When ThFe2 in Fd-3m (spins alternating (001) planes) is calculated with PBEsol, the mean atomic volume is 15.4 Å^3/atom. Experimentally, ThFe2 (I4/mmm) has a volume of 26.69 Å³/atom (diffraction). We ran PBE on Na2SrGeI6 in P4/mmm (pressure: 1.5 GPa) and found that its mean atomic volume is 43.9 Å^3/atom. We ran PBE on Al4BiAs2Sb in R3m and found that its mean atomic volume is 27.5 Å^3/atom. We ran MACE-MPA-0 (machine-learned potential) on InGaPAs in R3m (under biaxial strain of +3.6% in the (0001) plane) and found that its mean atomic volume is 26.6 Å^3/atom. We ran PBE on TaNbO5 in Pm and found that its mean atomic volume is 14.1 Å^3/atom. We ran PET-OMat-S (machine-learned potential) on PtNiGe2 in P21/m (-0.5% biaxial strain in the (001) plane) and found that its mean atomic volume is 15.3 Å^3/atom. When Zr2NiZnAl2 in C2/m (under biaxial strain of -2% in the (001) plane) is calculated with PET-OMAD-S (machine-learned potential), the mean atomic volume is 16.1 Å^3/atom. We ran PBE on Ni3Cu3Sn2 in Pm (-3% biaxial strain in the (001) plane) and found that its mean atomic volume is 13.4 Å^3/atom. When Sr2TiSnO6 in P4/mmm is calculated with PBEsol, the mean atomic volume is 12.6 Å^3/atom. We ran MACE-MPA-0 (machine-learned potential) on TiP-type MoC and found that its mean atomic volume is 10.3 Å^3/atom. When cubic SrZrO3 in Pm-3m is calculated with PBEsol, the mean atomic volume is 14.1 Å^3/atom. In the lab, SrZrO3 (Pnma) shows a volume of 13.79 Å³/atom (diffraction). When Mo3IrO8 in R-3 is calculated with PBE, the mean atomic volume is 10.3 Å^3/atom. We ran SevenNet-l3i5 (machine-learned potential) on SnSi11 in R3 (under biaxial strain of +1.5% in the (0001) plane) and found that its mean atomic volume is 21.9 Å^3/atom. We ran PBEsol on TaNb5N6 in Pmm2 and found that its mean atomic volume is 10.6 Å^3/atom. We ran SevenNet-0 (machine-learned potential) on Li2H in P-3m1 and found that its mean atomic volume is 12.0 Å^3/atom. When AgCu4As3S4 in Pm (pressure: 4 GPa) is calculated with PBE, the mean atomic volume is 18.5 Å^3/atom.